DFT results

TaW3Si8 (C2/m)
functional: r²SCAN
average volume per atom: 13.7 Å³ per atom

CdGe2O2Cl2 (C2/m), on the lattice of CdSn2O2Cl2
functional: r2SCAN+rVV10
average distance from each atom to its closest neighbor: 2.177 Å
average distance from the Ge site to its 3 nearest neighbors: 2.061 Å

C₁₂H₄I₄O₂S₄ (P-1), at p = 4.5 GPa
functional: r2SCAN+D3(BJ)
average volume per atom: 14.1 Å³ per atom
observed: C12H4I4O2S4 (P-1) at ambient pressure: volume 17.76 Å³/atom (300 K, diffraction)

LuFeSi (P4/nmm)
functional: mBEEF
remark: doubtful: a missing or small moment may come from starting with too little spin, or none
energy difference ΔE with respect to the Pnma phase: -77.32 meV per atom